{"formula": "VZnAl2 intermetallic", "sg": "I-4m2", "xc": "WC", "lowest zone-centre optic mode frequency (negative when imaginary) [cm^-1]": 188.0}
{"formula": "tantalum tungsten molybdenum sulfide (TaWMo2S8)", "sg": "P3m1", "case": "ε_biax = +1% in the (0001) plane", "xc": "MVS", "density of states within about 0.4 eV of the Fermi energy [states/eV per atom]": 0.173}
{"formula": "hafnium indium telluride (HfInTe2)", "sg": "R-3m", "xc": "DFT (LDA)", "remark": "doubtful: it includes the strain energy of another functional's geometry", "formation energy from the elements [eV atom⁻¹]": -0.4}
{"formula": "scandium nickel carbide (ScNiC2)", "sg": "Amm2", "case": "lattice parameters set to LaNiC2 values", "xc": "vdW-DF-C09", "density of states within about 0.2 eV of the Fermi energy [states/eV per atom]": 0.405, "average Fermi velocity [10⁵ m/s]": 3.067}
{"formula": "Cd3ZnSeTe3", "sg": "R3m", "case": "-0.75% biaxial strain in the (10-10) plane", "xc": "DFT-PBEsol", "ΔE vs. the undeformed cell [meV per atom]": 0.776, "mean in-plane stress σ∥ (positive = tensile) [GPa]": -0.536}
{"formula": "ordered W0.5Mo0.5O3", "sg": "R3m", "xc": "AM05", "effective mass of electrons [mₑ]": 0.89}
{"formula": "HgZnSn2Bi4 intermetallic", "sg": "I-4", "xc": "PBEsol+D3(BJ)", "remark": "doubtful: it includes the strain energy of another functional's geometry", "formation energy from the elements [eV atom⁻¹]": 0.2}
{"formula": "Y3Zn2In intermetallic", "sg": "P4/mmm", "xc": "DFT-PBEsol", "volume [Å³/atom]": 23}
{"formula": "AsBa4O14Sb3", "sg": "C2/m", "xc": "DFT-r2SCAN", "hole effective mass (harmonic mean over directions) [mₑ]": 1.554, "maximum zone-centre vibrational frequency of the computational cell [cm^-1]": 754.6}
{"formula": "rock-salt InN", "sg": "Fm-3m", "xc": "GFN1-xTB (tight binding)", "volume [Å³/atom]": 14, "experiment": "InN (P63mc): volume 15.39 Å³/atom (diffraction)"}
{"formula": "Ge2Sn5Si", "sg": "Cmm2", "case": "+3% biaxial strain in the (001) plane", "xc": "GFN1-xTB (tight binding)", "remark": "doubtful: it relaxed to a cell whose proportions differ from the given one's by over 8%", "lowest zone-centre optic mode frequency (negative when imaginary) [cm^-1]": 22.31}
{"formula": "tin titanium sulfide (Sn2TiS6)", "sg": "C2/m", "case": "lattice parameters set to Sn2TiSe6 values", "xc": "DFT-HSE06", "calculated band gap [eV]": 0.7}
{"formula": "AlAs4In4P", "sg": "R3m", "xc": "PET-OMat-S (machine-learned potential)", "formation energy from the elements [eV atom⁻¹]": -0.3}
{"formula": "CHf2N5V4", "sg": "P3m1", "xc": "PET-MAD-S 1.6 (machine-learned potential)", "K0 [GPa]": 271}
{"formula": "B2NP", "sg": "P-4m2", "case": "at 2 GPa", "xc": "GFN1-xTB (tight binding)", "calculated band gap [eV]": 2.8}
{"formula": "CuNiPd2Ti2Zn2", "sg": "P-4m2", "xc": "DFT-r2SCAN", "density of states within about 0.2 eV of the Fermi energy [states/eV per atom]": 0.726}
{"formula": "scandium niobium oxide (ScNbO4)", "sg": "F-43m", "xc": "DFT-r2SCAN", "remark": "doubtful", "hole effective mass (harmonic mean over directions) [mₑ]": 1.914}
{"formula": "BaSr2BPO3", "sg": "P63mc", "xc": "DFT-PBEsol", "relative permittivity εr (electronic contribution, averaged over directions)": 4.973, "long-wavelength index of refraction (isotropic average)": 2.230, "birefringence Δn (ne − no)": -0.090}
{"formula": "NbWIr2 intermetallic", "sg": "Pmmm", "xc": "AM05", "calculated band gap [eV]": 0.0}
{"formula": "ordered InP0.8Sb0.2", "sg": "Imm2", "case": "(100)-plane biaxial strain: -3.6%, cell clamped out of plane", "xc": "GFN1-xTB (tight binding)", "ΔE vs. the undeformed cell [meV per atom]": 34.36, "mean in-plane stress σ∥ (positive = tensile) [GPa]": -5.817}
{"formula": "nickel tin oxide (NiSnO2)", "sg": "P6_3/mmc", "xc": "DFT-PBEsol", "remark": "not the ground state; doubtful: two programs disagree under PBEsol", "maximum atom-resolved spin moment [μ_B]": 0.919}
{"formula": "GaNaO8Se2", "sg": "C2/m", "xc": "DFT-PBEsol", "static dielectric constant": 9}
{"formula": "CsVOBrCl3", "sg": "P1", "xc": "r2SCAN+D3(BJ)-ATM", "remark": "doubtful", "relative permittivity εr (electronic contribution, averaged over directions)": 3.269, "long-wavelength index of refraction (isotropic average)": 1.808}
{"formula": "LaZnInGa2 intermetallic", "sg": "Imm2", "xc": "PET-OMAD-S (machine-learned potential)", "shear modulus (VRH average) [GPa]": 20.43, "isotropic Young's modulus in the Voigt–Reuss–Hill (VRH) scheme [GPa]": 55.43, "isotropic Poisson ratio (VRH)": 0.357, "longitudinal sound speed in the polycrystalline material [km s⁻¹]": 3.543, "transverse acoustic velocity vT in polycrystalline form [km s⁻¹]": 1.671, "θD from elastic constants [K]": 203.5}
{"formula": "AlScSe3TeZn", "sg": "P1", "case": "lattice parameters set to ZnGaAlSe3Te values", "xc": "evGW@r2SCAN", "calculated band gap [eV]": 3.2}
{"formula": "lithium cadmium gallium oxide (LiCd2GaO4)", "sg": "I-42m", "xc": "MACE-MPA-0 (machine-learned potential)", "elastic stiffness coefficient c44 [GPa]": 45.27, "isotropic Poisson ratio (VRH)": 0.337, "longitudinal sound speed in the polycrystalline material [km s⁻¹]": 4.654, "transverse acoustic velocity vT in polycrystalline form [km s⁻¹]": 2.306, "θD from elastic constants [K]": 318.7}
{"formula": "La2Co8AlGa intermetallic", "sg": "Immm", "xc": "SevenNet-l3i5 (machine-learned potential)", "remark": "doubtful: it relaxed to a cell whose proportions differ from the given one's by over 8%", "transverse acoustic velocity vT in polycrystalline form [km s⁻¹]": 2.231, "θD from elastic constants [K]": 303.4}
{"formula": "Mg2ZnN2", "sg": "I4/mmm", "case": "at 16 GPa", "xc": "LC-ωPBE", "calculated min. direct gap [eV]": 6.109}
{"formula": "perovskite KO3Ta", "case": "-1.2% [001] uniaxial strain", "xc": "LAK", "calculated min. direct gap [eV]": 3.479, "experiment": "unstrained KO3Ta (Pm-3m): smallest direct gap 4.15 eV (295 K, spectroscopic ellipsometry)"}
{"formula": "indium tin sulfide (InSnS3)", "sg": "P-31m", "xc": "HSE06+D3(BJ)", "effective mass of electrons [mₑ]": 0.18}
{"formula": "magnesium bismuth oxide (Mg4Bi6O13)", "sg": "Amm2", "xc": "DFT-PBEsol", "static dielectric constant": 48}
{"formula": "Ge3SiTa4Ti4", "sg": "Amm2", "xc": "DFT-PBEsol", "lowest zone-centre optic mode frequency (negative when imaginary) [cm^-1]": -47.17}